rev-vdW-DF2 gives NaH [Fm-3m] a volume of 13.9 Å^3/atom. In the lab, it shows a volume of 14.53 Å³/atom (diffraction).